First-principles data

Compound, Symmetry, System, Functional, Remark, Result, expt.
CdS, P3221, -, PET-MAD-S 1.6+D3(BJ) (machine-learned potential), doubtful: the cell is unstable against strain in DFT, bulk modulus B_0 84 GPa, CdS (P63mc): bulk modulus 59 GPa
trigonal Ba₂SbNbTe₆, P3̄m1, -, vdW-DF-cx, -, calculated bandgap 0.00 eV, -
NaCl-type TmN, -, -, r²SCAN+D4, not the ground state, average DOS within approximately ±0.2 eV of the Fermi level 2.246 states/eV per atom; average v_F 1.007 10⁵ m/s; spin polarisation in the vicinity of the Fermi level -98.77 %; maximum spin magnetic moment on a single atom 1.797 μ_B, -
rhombohedral AlGaAsSb, R3m, -, SevenNet-l3i5+D3(BJ) (machine-learned potential), -, bulk modulus B_0 63 GPa, -
1T-MnLi₂O₂, -, "uniaxial ε_[0001] = +1.5%, ε_⊥ = 0", DFT (PBEsol), without LO-TO splitting, highest Γ-point phonon frequency 563 1/cm, -
hexagonal Li₆CS, P6̄m2, -, DFT (PBE), -, average DOS within approximately ±0.2 eV of the Fermi level 0.101 states/eV per atom, -
C, -, "2D form, under an in-plane biaxial strain of -0.8%", PET-OMat-S (machine-learned potential), -, elastic strain energy 4.347 meV/atom; mean in-plane 2D stress (positive = tensile) -3.350 N/m, -
indium phosphide (InP), -, -, DFT (PBE), -, V/N 26.3 Å³ per atom, volume 25.41 Å³/atom (diffraction)
cubic titanium iron nitride (TiFe₃N), Pm3̄m, -, DFT-LDA, -, magnetic moment 0.00 μB per atom, -
hexagonal InGaO3, P63/mmc, -, DFT-LDA, -, conduction-band effective mass 0.19 m0, -
hexagonal intermetallic LaHg₂, P6/mmm, constrained to the LaGa₂ lattice, DFT-LDA, -, average DOS within approximately ±0.2 eV of the Fermi level 1.085 states/eV per atom; average v_F 4.047 10⁵ m/s, -
Sn2V4C3Ge3, P3m1, -, DFT-LDA, -, magnetic moment 0.18 μB per atom, -
orthorhombic ordered SnS₀.₅Se₀.₅, Amm2, -, r²SCAN+rVV10, -, conduction-band effective mass 0.19 m0, -
hexagonal intermetallic Au₃Cu₃Sn₂, P6̄m2, -, r²SCAN+SOC, -, average DOS within approximately ±0.2 eV of the Fermi level 0.255 states/eV per atom, -
cubic intermetallic FePt, Pm3̄m, -, DFT (PBEsol), not the ground state, average DOS within approximately ±0.2 eV of the Fermi level 1.405 states/eV per atom; average v_F 3.158 10⁵ m/s; spin polarisation in the vicinity of the Fermi level -81.04 %; maximum spin magnetic moment on a single atom 2.938 μ_B, "FePt (chemically ordered): ordered moment 2.8 μB (for Fe, neutron diffraction)"
Li2MgNb2O7, I4/mmm, -, DFT (PBE), -, calculated bandgap 1.55 eV, -
PbMgSeTe, P3m1, at 4.5 GPa, WC, doubtful, conduction-band effective mass 0.43 m0, -
tetragonal gold gallium telluride (AuGaTe₂), P4/mmm, "ordering with P4/mmm symmetry, 50% of pairs unlike", DFT (PBEsol), -, average DOS within approximately ±0.4 eV of the Fermi level 0.432 states/eV per atom, -
tetragonal ZnCd₂SSe₂, I4̄m2, -, DFT (PBE), -, V/N 26.3 Å³ per atom, -
tetragonal intermetallic AgZn, P4/mmm, starting from the P4/mmm structure, MACE-MPA-0 (machine-learned potential), doubtful, shear modulus (VRH average) 19.88 GPa; aggregate Young's modulus Y (VRH) 55.44 GPa; C11 92.98 GPa; C12 84.49 GPa; C44 47.83 GPa; ν_H 0.394, -
monoclinic Sn₃Ge₂SiN₈, Pm, -, PBE0@PBE, -, calculated bandgap 3.04 eV, -
tetragonal intermetallic TaGa₃, I4/mmm, at a pressure of 3 GPa, DFT (PBE), -, V/N 15.8 Å³ per atom, TaGa3 (I4/mmm) at ambient pressure: volume 16.05 Å³/atom (diffraction)
In5GaP6, P-4m2, -, PBE0, -, calculated minimum vertical band gap 2.224 eV, -
BiSrTe₂F, -, 2D form, LAK, -, E_vac − E_CBM 4.59 eV, -